DFT results

Compound & Space group & System & Theory & Remark & Volume per atom [Å³/atom] & experimental value \\
\hline
SnGeS$_2$ & Cm, no. 8 & biaxially strained by +1.5% in the (001) plane & LDA & - & 21 & - \\
Ni$_9$PtFe$_2$ & P4/mmm, no. 123 & uniaxial [100] strain of -2% & PBE & - & 11 & - \\
CoMgO$_2$ & Pmmm, no. 47 & biaxially strained by -1% in the (100) plane & LDA & - & 9 & - \\
Sn$_4$GeSe$_{10}$ & P-3m1, no. 164 & - & MACE-MPA-0+D3(BJ) (machine-learned potential) & - & 25 & - \\
In2PAs & Cm & - & AM05 & - & 27 & - \\
Hf$_2$LaKSe$_6$ & P4/mmm, no. 123 & - & revPBE & - & 29 & - \\
VTi$_4$CN$_4$ & R3m, no. 160 & - & GFN1-xTB (tight binding) & - & 9 & - \\
V$_2$Na$_3$CsF$_{12}$ & P-4m2, no. 115 & - & PBE+U & - & 16 & - \\
Na5Cl4Br & R-3m & -0.75% biaxial strain in the (0001) plane & PBEsol & - & 22 & - \\
NiSi$_3$P$_4$ & I-42m, no. 121 & under 4 GPa pressure & PBE & - & 17 & NiSi3P4 (I-42m) at ambient pressure: volume 17.22 Å³/atom (diffraction) \\
Li16Hf6Fe7 & Fm-3m & - & PBE & - & 15 & - \\
NiCoFe$_2$ & Pmmm, no. 47 & uniaxial [010] strain of -0.5% & LDA & doubtful & 10 & - \\
zinc-blende SiSn & - & - & GFN1-xTB (tight binding) & - & 27 & - \\
Ti$_2$ZrPb$_3$O$_9$ & Pm, no. 6 & - & PBEsol & - & 13 & - \\
Sn$_2$Ge$_5$Si & R3m, no. 160 & - & r2SCAN & - & 25 & - \\
GaYInScN$_4$ & P2/m, no. 10 & - & PET-MAD-S 1.6 (machine-learned potential) & - & 12 & - \\
SnTiBa$_2$O$_6$ & Fm-3m, no. 225 & biaxially strained by -2.4% in the (001) plane & rigid-ion Morse (force field) & - & 13 & - \\
MgSr$_2$Ge$_2$O$_7$ melilite & - & - & PBEsol & - & 15 & - \\
FeCoAl2 & Pmc21 & - & PBE & - & 12 & - \\
orthorhombic platinum silicide & - & - & revTPSS & - & 15 & volume 14.95 Å³/atom (diffraction) \\
zirconium germanate & I-4m2, no. 119 & biaxially strained by +4.5% in the (110) plane & LDA & - & 13 & unstrained ZrGeO4 (I41/a): volume 10.41 Å³/atom (diffraction) \\
Ta$_2$LiCsO$_6$ & P4/mmm, no. 123 & - & PBE & - & 13 & - \\
SrCaF$_4$ & P4/nmm, no. 129 & - & PET-MAD-S 1.6+D3(BJ) (machine-learned potential) & - & 15 & - \\
ZnPbTe$_2$ & I4/mcm, no. 140 & under 3 GPa pressure & SevenNet-0 (machine-learned potential) & - & 27 & - \\